Computed values

Q: What does BLYP give for O3SbSr in R-3?
A: The m_e* is 0.40 m_0.

Task: estimate the r2SCAN meta-GGA result for GeHInSr in P3m1.
Answer: formation energy -0.5 eV per atom

Q: What does rev-vdW-DF2 give for HfSTe7Zr3 in P3m1?
A: The mean atomic volume is 30 Å³ per atom.

Task: estimate the DFT-LDA result for CsS2V in C2/c.
Answer: electronic DOS in a window of about ±0.2 eV centered on the Fermi energy 0.663 states/eV per atom, spin polarization near the Fermi level -60.33 % and highest spin moment of any atom 0.465 μ_B

Task: estimate the HSE06 hybrid DFT result for BrClO6Tl2 in R3m.
Answer: computed E_gap 5.4 eV

Task: estimate the DFT-LDA result for anti-ThCr2Si2-type BiEr2O2.
Answer: magnetic moment 1.1 μB per atom

Task: estimate the HISS result for CaGe2PtSi in I4mm (+1.2% biaxial strain in the (110) plane) (remark: without LO-TO splitting).
Answer: maximum zone-center phonon frequency (no LO-TO splitting) 365 cm-1

Q: What does MACE-MPA-0 (machine-learned potential) give for AuInNi in Imma?
A: The mean atomic volume is 19 Å³ per atom.

Task: estimate the r2SCAN meta-GGA result for Au2In8NiPd in I4/mmm (on the lattice of NiPdAu2Sn8).
Answer: frequency of the lowest Γ-point optical mode (negative values denote imaginary frequencies) 56.49 cm-1

Task: estimate the DFT (PBEsol) result for C4Ta2TiV in P2/m.
Answer: Debye temperature Θ_D from the average sound velocity 707.4 K

Task: estimate the PET-OMat-S (machine-learned potential) result for SSe3Sn4 in R-3m.
Answer: frequency of the lowest Γ-point optical mode (negative values denote imaginary frequencies) -40.24 cm-1

Task: estimate the r2SCAN meta-GGA result for CdS in P42/mnm.
Answer: lattice parameter along the a axis 7.129 Å, c 4.197 Å, volumetric mass density 4.500 g/cm3, mean NN distance 2.516 Å and mean S–neighbor distance (4 nearest neighbors) 2.550 Å
Experiment gives CdS (greenockite, hexagonal, P63mc) a density of 4.82 g/cm³.

Task: estimate the GFN1-xTB (tight binding) result for CGe3Si2 in P3m1 (+0.5% biaxial strain in the (10-10) plane).
Answer: electronic DOS in a window of about ±0.2 eV centered on the Fermi energy 0.132 states/eV per atom, E_strain 0.266 meV/atom and mean in-plane normal stress in the tension-positive convention 0.463 GPa

Q: What does r2SCAN meta-GGA give for AsLaZn in P63/mmc?
A: The frequency of the lowest Γ-point optical mode (negative values denote imaginary frequencies) is -38.01 cm-1.

Task: estimate the HSE06 hybrid DFT result for TaPdSi in P-62m (on the lattice of ZrPdSi).
Answer: electronic DOS in a window of about ±0.2 eV centered on the Fermi energy 0.707 states/eV per atom

Q: What does mBEEF give for CdIn2S4 in I4/m?
A: The mean atomic volume is 28 Å³ per atom.
As measured, CdIn2S4 (Fd-3m) has a volume of 22.48 Å³/atom (diffraction).

Task: estimate the PET-OMAD-S (machine-learned potential) result for Pb3S2Se in Immm (remark: without LO-TO splitting).
Answer: maximum zone-center phonon frequency (no LO-TO splitting) 192 cm-1

Q: What does HSE12s give for InBSb2 in P-4m2 (+1% uniaxial strain along [100])?
A: The mean atomic volume is 26 Å³ per atom.

Task: estimate the DFT (PBEsol) result for GaAl5PAs5 in P3m1 (+1.2% biaxial strain in the (0001) plane) (remark: doubtful).
Answer: average high-frequency dielectric constant 9.959 and directionally averaged long-wavelength refractive index 3.156

Task: estimate the PET-MAD-S 1.6 (machine-learned potential) result for Al6AsSb5 in Pmm2 (remark: without LO-TO splitting).
Answer: maximum zone-center phonon frequency (no LO-TO splitting) 346 cm-1

Q: What does HSE06+D3 give for HfTeS4 in C2/m (remark: without LO-TO splitting)?
A: The maximum zone-center phonon frequency (no LO-TO splitting) is 330 cm-1.

Q: What does r2SCAN meta-GGA give for AlAsGaIn2Sb3 in P1?
A: The mean atomic volume is 30 Å³ per atom.

Q: What does PET-OMat-S (machine-learned potential) give for Sc2AgGa3 in Pmm2?
A: The bulk modulus B_0 is 83 GPa.

Task: estimate the DFT (PBEsol) result for BaCu3O4 in Cmmm.
Answer: mean atomic volume 15 Å³ per atom
When it is measured, the volume is 14.80 Å³/atom (diffraction).